Measurements on unstrained Si3N4 (α, P31c) find a = 7.74 Å and a density of 3.18 g/cm³ (x-ray diffraction). According to PBE, α-Si3N4 (space group P31c) (+2.4% uniaxial strain along [0001]) has a cell parameter a of 7.768 angstrom, a cell length c of 5.796 angstrom, a calculated density of 3.076 g/cm^3, a nearest-neighbor distance averaged over all atoms of 1.745 angstrom, a minimum first-shell coordination distance d_min of Si of 1.738 angstrom and a longest Si–neighbour distance in the first coordination sphere of 1.775 angstrom.
In the lab, unstrained PbBr2 (Pnma) shows a density of 6.66 g/cm³ (298 K). At the r²SCAN+rVV10 level, orthorhombic lead(II) bromide (space group Cmce, orthorhombic) (+2% biaxial strain parallel to (001)) shows a cell parameter a of 4.548 angstrom, a unit-cell parameter b of 7.676 angstrom, a cell length c of 12.59 angstrom, a calculated density of 5.547 g/cm^3, a nearest-neighbor distance averaged over all atoms of 3.049 angstrom and a minimum first-shell coordination distance d_min of Br of 3.049 angstrom.
At the PBE level, orthorhombic FePtPdNi (space group Cmmm, orthorhombic) (-0.75% biaxial strain parallel to (001)) shows a cell parameter a of 7.443 angstrom, a unit-cell parameter b of 10.74 angstrom, a cell length c of 2.718 angstrom, a calculated density of 12.72 g/cm^3, a nearest-neighbor distance averaged over all atoms of 2.590 angstrom and a minimum first-shell coordination distance d_min of Ni of 2.541 angstrom.
In the lab, VN (Fm-3m) at ambient pressure shows a = 4.139 Å (powder). In the lab, VN (cubic, Fm-3m) at ambient pressure shows a density of 6.11 g/cm³. According to PBEsol, cubic vanadium nitride (space group Fm-3m, cubic) (external pressure of 9 GPa) has a cell parameter a of 4.039 angstrom, a calculated density of 6.546 g/cm^3, a nearest-neighbor distance averaged over all atoms of 2.020 angstrom and a ⟨d⟩ from the V site to its 6 NNs of 2.020 angstrom.
According to PBE, tetragonal SnPb2Ge3 (space group I-4m2, tetragonal) (-0.75% biaxial strain parallel to (001)) has a cell parameter a of 4.463 angstrom, a cell length c of 19.31 angstrom, a calculated density of 6.484 g/cm^3, a nearest-neighbor distance averaged over all atoms of 2.740 angstrom, a minimum first-shell coordination distance d_min of Pb of 2.770 angstrom and a longest Pb–neighbour distance in the first coordination sphere of 2.774 angstrom.
At the PBEsol level, monoclinic YGa2N3 (space group Cm, monoclinic) (external pressure of 5 GPa) shows a cell parameter a of 12.06 angstrom, a unit-cell parameter b of 3.353 angstrom, a cell length c of 7.934 angstrom, a calculated density of 5.791 g/cm^3, a nearest-neighbor distance averaged over all atoms of 1.968 angstrom and a minimum first-shell coordination distance d_min of Ga of 1.885 angstrom.
At the r2SCAN level, Al4PAs3 (space group Pmm2) shows a cell parameter a of 3.977 angstrom, a unit-cell parameter b of 7.959 angstrom, a cell length c of 5.620 angstrom, a calculated density of 3.394 g/cm^3, a nearest-neighbor distance averaged over all atoms of 2.416 angstrom and a minimum first-shell coordination distance d_min of Al of 2.381 angstrom.
As measured, MnSn2 (I4/mcm) has a = 6.66 Å (tI12). According to PBEsol, tetragonal manganese distannide (space group I4/mcm, tetragonal) has a cell parameter a of 6.506 angstrom, a cell length c of 5.318 angstrom, a calculated density of 8.627 g/cm^3 and a nearest-neighbor distance averaged over all atoms of 2.734 angstrom.
As measured, ZnS (P63mc) has a = 3.82, c = 6.238 Å (wurtzite) and a density of 4.089 g/cm³ (wurtzite 2H, X-ray density). At the r2SCAN level, wurtzite zinc sulphide (space group P6_3mc, hexagonal) shows a cell parameter a of 3.804 angstrom, a cell length c of 6.244 angstrom, a calculated density of 4.135 g/cm^3, a nearest-neighbor distance averaged over all atoms of 2.333 angstrom, a minimum first-shell coordination distance d_min of Zn of 2.333 angstrom and a longest Zn–neighbour distance in the first coordination sphere of 2.335 angstrom.
In experiments on YAlO3 (Pnma), a = 5.329, b = 7.37, c = 5.178 Å (single crystal, single-crystal X-ray diffraction, on the paper's own axes). In experiments on unstrained YAlO3 (orthorhombic perovskite, Pnma), the density is 5.35 g/cm³. According to PBEsol, YAlO3 (space group Pnma) (+2% uniaxial strain along [001]) has a cell parameter a of 5.297 angstrom, a unit-cell parameter b of 7.323 angstrom, a cell length c of 5.266 angstrom, a calculated density of 5.329 g/cm^3, a nearest-neighbor distance averaged over all atoms of 1.977 angstrom and a minimum first-shell coordination distance d_min of Y of 2.257 angstrom.
At the rev-vdW-DF2 level, trigonal ScGe2SbTe5 (space group P3m1, trigonal) (-1% biaxial strain parallel to (0001)) shows a cell parameter a of 4.173 angstrom, a cell length c of 17.18 angstrom, a calculated density of 6.088 g/cm^3, a nearest-neighbor distance averaged over all atoms of 2.919 angstrom, a minimum first-shell coordination distance d_min of Sb of 2.963 angstrom and a longest Sb–neighbour distance in the first coordination sphere of 3.267 angstrom.
According to r2SCAN, monoclinic Pt8GeSi7 (space group Pm, monoclinic) (-1.5% biaxial strain parallel to (010)) has a cell parameter a of 5.564 angstrom, a unit-cell parameter b of 3.677 angstrom, a cell length c of 11.80 angstrom, a calculated density of 12.59 g/cm^3, a nearest-neighbor distance averaged over all atoms of 2.414 angstrom and a minimum first-shell coordination distance d_min of Pt of 2.390 angstrom.